Experiment gives unstrained InAu3 (Pmmn) a volume of 17.98 Å³/atom (diffraction). At the DFT-PBEsol level, InAu3 [Pmmn, orthorhombic] (-0.75% biaxial strain in the (001) plane) shows a mean atomic volume of 17.8 Å^3/atom.